DFT results

Compound  Space group  Case  expt.  Functional  Remark  Result
CdZn5STe4Se  Cm  -  -  DFT-r2SCAN  -  electron effective mass 0.14 m_e
Ca2NiN2  C2/m  -  Ca2NiN2 (I4/mmm): volume 15.56 Å³/atom (297 K, diffraction)  r2SCAN+rVV10  -  volume 14.8 Å³/atom
Si5CGe4  I-4m2  +1.2% shear strain between [110] and [001]  -  GFN1-xTB (tight binding)  -  calculated smallest direct gap 0.244 eV
PbCdSSe  R3m  -  -  DFT (LDA)  -  electron effective mass 0.20 m_e
Y4Pd3PtBi4  P-43m  -  -  DFT-r2SCAN  -  volume 25.0 Å³/atom
ScLa2  C2/c  -  -  optB88-vdW  doubtful: it includes the strain energy of another functional's geometry  formation energy 0.11 eV/atom
Hf2RhAl3  R-3m  -  -  DFT (LDA)  -  density of states within about 0.2 eV of the Fermi level 0.799 states/eV per atom
HfZrTiS6  Cm  uniaxially strained by +2.4% along [010]  -  DD-RSH-CAM  -  calculated smallest direct gap 1.575 eV